DFT results

At the PBE+D3(BJ) level, As substituting for Se (site 2 of 2) in In4TeSe2S [P3m1] (1 in 8) shows a substitution energy of 1.54 eV.

At the r2SCAN+rVV10 level, a neutral phosphorus-on-aluminum antisite defect (site 2 of 5) in Al5P4As [R3m] (70-atom cell, from the pure elements) (remark: doubtful: it includes the strain energy of another functional's geometry) shows a formation energy of 3.18 eV.

According to AM05, a neutral P vacancy (site 3 of 3) in Ta2Nb3P5 [P-6m2] (30-atom cell) has a calculated gap between filled and empty levels of 0.000 eV.

At the PBE level, the (10-11) surface of CaAl2Si2-type BaCd2As2 (3.5 Å film) shows an ionization energy of 3.91 eV.

According to LDA, the (11-20) surface of wurtzite CdTe [P6_3mc] (6.9 Å film) has a calculated smallest direct gap of 1.899 eV. In experiments on CdTe (P63mc), the band gap is 1.47 eV (film, UV-Vis absorption).

At the PBE level, a neutral cadmium-site vacancy (site 4 of 4) in Cd4Zn2S3Se3 [P3m1] (36-atom cell) (remark: doubtful: the moment doesn't fit the electron count, so bands are partly filled on this k-mesh) shows a calculated widest gap near the Fermi level of 0.780 eV and a calculated gap between filled and empty levels of 0.000 eV.

At the r2SCAN level, the (110) surface of ZnCdO2 [P4/mmm] (6.8 Å film) shows a mean distance to the nearest neighbour of 2.160 Å, a distance between the film's outermost nuclei of 4.724 Å and a shortest distance between two atoms of 2.053 Å.

At the HSE06@PBE level, the (11-20) surface of AlGaN2 [P3m1] (4.8 Å film) shows an ionization energy of 6.31 eV.